Calculated properties

With GGA-PBE, we obtain for Ga₂Ba [P6/mmm] (fixed CaGa₂ cell) a total density of states (TDOS) at E_F of 1.344 states/eV per atom and a Fermi-surface average of v_F of 2.694 10⁵ m/s.
With HSE06@PBE, we obtain for AlTlMg₂Cl₈ [Cmmm] a calculated minimum direct band gap of 4.916 eV.
With HSE06@PBE, we obtain for In6Se7 [P21/m] (+2% uniaxial strain along [100]) (remark: doubtful: the step to a band edge, which was taken from another method's bands, may not hold here) a calculated minimum direct band gap of 0.642 eV. In the lab, unstrained In6Se7 (P21/m) shows a smallest direct gap of 0.81 eV (20 K, microthermoreflectance).
With GGA-PBEsol, we obtain for Pb₂MgS₂Se [Imm2] ((100) biaxial strain, ε_∥ = +1.5%, ε_⊥ = 0) a calculated minimum direct band gap of 1.056 eV.
With optB88-vdW, we obtain for GeSc2SeTe3 [R3m] (remark: doubtful: it includes the strain energy of another functional's geometry) a ΔE_f of -1.0 eV per atom.
Calculations on Al₈Fe₄Gd [I4/mmm] (under biaxial strain of -2.4% in the (001) plane) with GGA-PBEsol yield a density of states N(E) averaged over approximately E_F ± 0.4 eV of 0.596 states/eV per atom, a spin polarization around the Fermi energy of -24.17 %, a maximum local spin moment of 6.898 μB, a strain-induced change in total energy of 16.73 meV per atom and an average in-plane stress (tensile positive) of -8.095 GPa.
Calculations on a 2D sheet of ZrHf₂S₄Se₂ (uniaxial strain of +3.2% parallel to the shortest primitive vector) with r²SCAN yield a lattice parameter a of 3.821 Å, a cell parameter along the b axis of 19.08 Å, an average nearest-neighbor distance ⟨d_NN⟩ of 2.568 Å, a thickness between the outermost atoms of 3.125 Å, a smallest first-neighbour distance of sulfur of 2.527 Å and a longest S bond length in the first coordination shell of 2.592 Å.
With GGA-PBEsol, we obtain for monoclinic WO₃ [P2₁/c] (under biaxial strain of +2.4% in the (100) plane) (remark: doubtful) a calculated minimum direct band gap of 1.433 eV. Measurements on unstrained WO3 (P21/c) find a smallest direct gap of 3.5 eV (direct optical gap, photoelectrochemical).
With PET-OMat-S (machine-learned potential), we obtain for Ag [Im3̄m] an elastic stiffness coefficient c11 of 84.32 GPa, an elastic stiffness coefficient c12 of 90.92 GPa and an elastic stiffness coefficient c44 of 51.01 GPa.
Calculations on a 2D sheet of GaSe (+2% equibiaxial in-plane strain) with MACE-MPA-0 (machine-learned potential) (remark: without LO-TO splitting) yield a top zone-centre optical mode of 273 cm^-1.
Calculations on ordered Mg₀.₅Cd₀.₅S₀.₅Te₀.₅ [R3m] with CHGNet 0.3.0 (machine-learned potential) yield a V/N of 29 Å³/atom.
Calculations on TaNb2CN2 [C2] with PET-MAD-S 1.6 (machine-learned potential) yield a V/N of 11 Å³/atom.
With GGA-PBE, we obtain for Al₈Mn₄Sc [I4/mmm] (+1.5% [100] uniaxial strain, lateral dimensions fixed) a calculated energy gap of 0.0 eV.
Calculations on Pt₂Y [Fd3̄m] with r²SCAN yield a calculated energy gap of 0.0 eV. As measured, it has a band gap of 0 eV (C15, a metal, no gap).
Calculations on NbMoN2 [Imm2] with GGA-PBE yield a V/N of 11 Å³/atom.
With optB88-vdW, we obtain for MnBaO₃ [R3m] (under biaxial strain of +1.5% in the (0001) plane) a maximum local spin moment of 2.476 μB. In experiments on unstrained MnBaO3 (hexagonal, P63/mmc), the ordered moment is 3 μB (for Mn, 1.8 K).
With PET-OMat-S (machine-learned potential), we obtain for InBNSb [R3m] an elastic stiffness coefficient c44 of 28.87 GPa, a ν_H of 0.277, a polycrystalline longitudinal elastic wave velocity v_l of 4.798 km s⁻¹, a polycrystalline shear wave velocity of 2.663 km s⁻¹ and a Debye temperature derived from elastic moduli of 338.6 K.
With GGA-PBE, we obtain for pyrochlore Zr₂Lu₂O₇ [Fd3̄m] a calculated minimum direct band gap of 2.314 eV.
Calculations on ordered In₀.₅Ga₀.₅P [P3m1] with GGA-PBE yield a calculated energy gap of 0.5 eV. In experiments on In0.5Ga0.5P (phase not stated), the band gap is 1.83 eV (p-type layer in tandem cell).
Calculations on Tl3VSe4 [I-43m] (-4.5% biaxial strain in the (001) plane) with GW (G0W0@PBE) yield a calculated energy gap of 1.7 eV.
With MACE-MPA-0 (machine-learned potential), we obtain for PdCoFe₂ [P4mm] (remark: without LO-TO splitting) a top zone-centre optical mode of 251 cm^-1.
With PBE0@PBE, we obtain for Ge3Si5 [Cm] (+0.75% uniaxial strain along [100]) a calculated minimum direct band gap of 1.996 eV.
Calculations on ordered Ge₀.₅Sn₂.₅N₄ [Pm] (under biaxial strain of +1% in the (001) plane) with revPBE+D3(BJ) (remark: doubtful: it includes the strain energy of another functional's geometry) yield a strain-induced change in total energy of 5.189 meV per atom.
With DFT-LDA, we obtain for Zn₃P₂ [Pn3̄m] (remark: doubtful: it includes the strain energy of another functional's geometry) a ΔE_f of 0.0 eV per atom. Measurements on Zn3P2 (P42/nmc) find a formation enthalpy of -173 kJ/mol (give or take 0.022, from black phosphorus, at 298 K, from electromotive forces of galvanic cells).